DFT results

orthorhombic WSnO4; PBEsol (remark: without LO-TO splitting); highest zone-center phonon frequency: 952 cm-1; vs experimental value: highest zone-centre phonon 778 cm⁻¹ (powder, micro-Raman spectroscopy)